First-principles data

Q: What does SevenNet-l3i5 (machine-learned potential) give for Ca2MgGeN (#123)?
A: The shear modulus (Hill average) is 42.28 GPa, the Young's modulus (Hill average) is 105.0 GPa, the elastic constant C11 is 132.0 GPa, the elastic constant C12 is 22.15 GPa, the elastic constant C13 is 43.00 GPa and the elastic constant C33 is 129.1 GPa.

Task: estimate the rev-vdW-DF2 result for Ag2Bi2O2SSe (#99).
Answer: volume 18.4 Å³ per atom

Q: What does DFT-PBEsol give for Ti3TaCo4 (R-3m)?
A: The density of states within about 0.2 eV of the Fermi level is 1.038 states/eV per atom.

Measurements on Ba3SnO (Pm-3m) find a volume of 32.34 Å³/atom (diffraction).
Task: estimate the DFT-r2SCAN result for antiperovskite Ba3SnO.
Answer: volume 32.6 Å³ per atom

Q: What does r²SCAN+D3(BJ) give for C8H6N2O2S4 (#2)?
A: The hole mass (harmonic mean over directions) is 0.813 m_e.

Q: What does PET-OMat-S (machine-learned potential) give for Ta2In (#139)?
A: The bulk modulus is 146 GPa.

Task: estimate the MS2 result for ordered MgSe0.5Te0.5 (#8) (ordered variant in Cm) (remark: doubtful: it includes the strain energy of another functional's geometry).
Answer: energy relative to the P3m1 order -3.852 meV/atom

Task: estimate the r²SCAN+rVV10 result for Cd3Hg2Se4Te (#160).
Answer: volume 29.8 Å³ per atom

Q: What does DFT-r2SCAN give for KIrS2 (#164)?
A: The energy of formation is -0.89 eV per atom.

Q: What does DFT-r2SCAN give for Ag5SbO4Te (#129) (remark: doubtful: two programs disagree under PBEsol)?
A: The energy of formation is -0.55 eV per atom.

Q: What does DFT-r2SCAN give for Cu2HgSiS2Te2 (#42) (remark: doubtful: the gap is so narrow that the bands may be inverted)?
A: The mean electron mass is 0.16 electron masses.

Task: estimate the GW (G₀W₀@r²SCAN) result for Cd3Hg5O8 (P1) (at 2 GPa).
Answer: theoretical smallest direct gap 1.463 eV